Simulation summary

[r²SCAN+rVV10] PtSe [P4_2/mmc]: atomic volume = 21.4 Å³ per atom
[GGA-PBE] HfTa2B6 [C2/m]: atomic volume = 9.4 Å³ per atom
[r²SCAN] OsB2 [P6_3/mmc]: atomic volume = 9.0 Å³ per atom; vs experiment: OsB2 (Pmmn): volume = 9.14 Å³/atom (diffraction)
[r²SCAN] Li6AsF3 [Cmcm]: atomic volume = 10.7 Å³ per atom
[r²SCAN] Au2P7 [C2/m]: atomic volume = 20.1 Å³ per atom
[r²SCAN+D4] TiYSi [P4/nmm], spin-restricted: atomic volume = 20.4 Å³ per atom
[r²SCAN+rVV10] ZrNb6C [I4/mmm]: atomic volume = 17.0 Å³ per atom
[r²SCAN] ZnCo2Nb [Fm-3m]: atomic volume = 13.0 Å³ per atom
[r²SCAN+rVV10] CuBi3Te4Br2 [P31m]: atomic volume = 34.1 Å³ per atom
[rev-vdW-DF2] Sn2MgP2 [R-3m]: atomic volume = 22.8 Å³ per atom
[r²SCAN+U] UMnHg2O6 [C2]: atomic volume = 18.3 Å³ per atom
[HSEsol] Mg2SeS [I-42d]: atomic volume = 24.1 Å³ per atom
[r²SCAN] SrMn2O4 [Cmmm]: atomic volume = 12.2 Å³ per atom
[r²SCAN] MnLaTlO4 [P4/nmm]: atomic volume = 15.1 Å³ per atom
[r²SCAN] SnYbO3 [R-3]: atomic volume = 13.7 Å³ per atom
[r²SCAN] AuBaLiC4 [C2]: atomic volume = 19.1 Å³ per atom